{"formula": "indium vanadate", "sg": "Cmmm, #65", "xc": "HSE06 hybrid DFT", "computed bandgap [eV]": 2.0}
{"formula": "Sr₂TiSnO₆", "sg": "I4/m, #87", "case": "-1.5% (100) biaxial strain", "xc": "optB88-vdW", "computed bandgap [eV]": 2.9}
{"formula": "Cd₂HgZn₃Te₆", "sg": "P3m1, #156", "case": "ordering with P3m1 symmetry, 40% of pairs unlike", "xc": "HSE06@PBE", "computed bandgap [eV]": 1.1}
{"formula": "Al₃InN₄", "sg": "Amm2, #38", "case": "ordered, space group Ima2", "xc": "DFT (PBE)", "computed bandgap [eV]": 1.8}
{"formula": "rubidium fluoride", "sg": "P6₃/mmc, #194", "xc": "PBEsol+SOC", "computed bandgap [eV]": 4.9, "measured": "RbF (Fm-3m): band gap 10.3 eV"}
{"formula": "MoCo2Al", "sg": "Fm-3m", "xc": "PW91", "computed bandgap [eV]": 0.0}
{"formula": "trirutile-type lithium hexafluoromolybdate(IV)", "xc": "DFT (PBEsol)", "computed bandgap [eV]": 0.0}
{"formula": "silicon-I", "xc": "GW (G0W0 from PBE)", "computed bandgap [eV]": 1.1, "measured": "band gap 1.1 eV (crystalline)"}
{"formula": "MgZnO₂", "sg": "P3m1, #156", "case": "+0.5% (0001) biaxial strain", "xc": "GW (G0W0 from PBE)", "computed bandgap [eV]": 3.7, "measured": "MgZnO2 (alloy, P63mc): band gap 4.5 eV (film)"}
{"formula": "LiCaP", "sg": "P-62m, #189", "case": "+1% (0001) biaxial strain", "xc": "GW (G0W0 from PBE)", "computed bandgap [eV]": 2.5}
{"formula": "CuZnH₃", "sg": "Pm-3m, #221", "xc": "DFT (PBE)", "computed bandgap [eV]": 0.0}
{"formula": "PbSrHf₂O₆", "sg": "P-6m2, #187", "case": "using the PbSrPt₂O₆ cell parameters", "xc": "HSE06 hybrid DFT", "computed bandgap [eV]": 3.9}
{"formula": "HfSnO₄", "sg": "P-4m2, #115", "xc": "DFT (PBE)", "computed bandgap [eV]": 2.0}
{"formula": "InAlSb₂", "sg": "Cm, #8", "case": "+1% equibiaxial strain in (100), other strain components zero", "xc": "DFT (PBE)", "computed bandgap [eV]": 0.0}
{"formula": "HfSe2", "sg": "P21/c", "case": "-1% biaxial strain in the (100) plane", "xc": "HSE06@PBE", "computed bandgap [eV]": 1.4, "measured": "unstrained HfSe2 (CdI2 type, P-3m1): band gap 1.13 eV (indirect, optical absorption)"}
{"formula": "BaCaPt₃O₈", "sg": "R3m, #160", "xc": "HSE06@PBE", "computed bandgap [eV]": 2.2}
{"formula": "K₂BiAsSnS₆", "sg": "P3, #143", "case": "+3% equibiaxial strain in (0001), other strain components zero", "xc": "r2SCAN meta-GGA", "computed bandgap [eV]": 1.3}
{"formula": "HgTe", "sg": "P3221", "xc": "DFT-LDA", "remark": "doubtful: it relaxed to a cell whose proportions differ from the given one's by over 8%", "computed bandgap [eV]": 0.0, "measured": "HgTe (zincblende, F-43m): band gap 0.0 eV (298 K, zero-gap, direct)"}
{"formula": "zinc germanium nitride", "sg": "R-3m, #166", "case": "+1% (10-10) biaxial strain", "xc": "DFT (PBEsol)", "computed bandgap [eV]": 0.6, "measured": "unstrained ZnGeN2 (Pna21): band gap 3.2 eV (powder, diffuse reflectance at room temperature)"}
{"formula": "rock-salt YN", "sg": "Fm-3m", "xc": "HSE06 hybrid DFT", "computed bandgap [eV]": 1.1, "measured": "band gap 1.5 eV"}
{"formula": "W₄Se₃Te₅", "sg": "Pm, #6", "case": "+1.5% (001) biaxial strain", "xc": "DFT-LDA", "computed bandgap [eV]": 0.0}
{"formula": "InAlN₂", "sg": "P3m1, #156", "xc": "GW (G0W0 from PBE)", "computed bandgap [eV]": 1.8, "measured": "Al0.5In0.5N (alloy, wurtzite, P63mc): optical gap 2.56 eV (film, sputtered on sapphire, degenerate n-type 10^20-10^21 cm-3, Burstein-Moss shifted)"}
{"formula": "PdPtSi₂", "sg": "Pmn2₁, #31", "case": "+2% (001) biaxial strain", "xc": "rSCAN", "computed bandgap [eV]": 0.0}
{"formula": "selenium", "sg": "Pmc2₁, #26", "case": "under 1.5 GPa", "xc": "PBE+D2", "computed bandgap [eV]": 0.0, "measured": "Se (trigonal) at ambient pressure: band gap 1.8 eV (300 K, direct)"}
{"formula": "Sr₃VMoO₇", "sg": "I4mm, #107", "xc": "r2SCAN meta-GGA", "remark": "doubtful", "computed bandgap [eV]": 0.0}
{"formula": "SnS2", "sg": "I-42d", "case": "+2.4% biaxial strain in the (001) plane, other dimensions held", "xc": "HSE06@PBE", "computed bandgap [eV]": 2.9, "measured": "unstrained SnS2 (P-3m1): band gap 2.34 eV (indirect absorption edge at 5-300 K)"}
{"formula": "TiSnTeSSe₂", "case": "sheet, biaxial in-plane strain ε = +2%", "xc": "HSE06 hybrid DFT", "remark": "doubtful: the step to a band edge, which was taken from another method's bands, may not hold here", "computed bandgap [eV]": 0.4}
{"formula": "BaSrZrSnO₆", "sg": "F-43m, #216", "case": "uniaxially strained by +3% along [001], zero transverse strain", "xc": "revPBE", "computed bandgap [eV]": 3.9}
{"formula": "GeFCl", "sg": "P4/nmm", "xc": "HSE06@PBE", "computed bandgap [eV]": 3.5}
{"formula": "MoW₃S₈", "sg": "Imm2, #44", "case": "uniaxial [001] strain of +2.4%", "xc": "vdW-DF-cx", "computed bandgap [eV]": 0.8, "measured": "Mo0.25W0.75S2 (alloy, P63/mmc): optical gap 1.9 eV (1 layer, reflectance contrast at room temperature)"}
{"formula": "BaSr2Ti3O9", "sg": "P4/mmm", "case": "+1.5% uniaxial strain along [110]", "xc": "DFT (PBEsol)", "computed bandgap [eV]": 1.7}
{"formula": "Zn₂Ga₃AlO₈", "sg": "R-3m, #166", "case": "-0.75% (0001) biaxial strain", "xc": "DFT (PBE)", "computed bandgap [eV]": 2.9}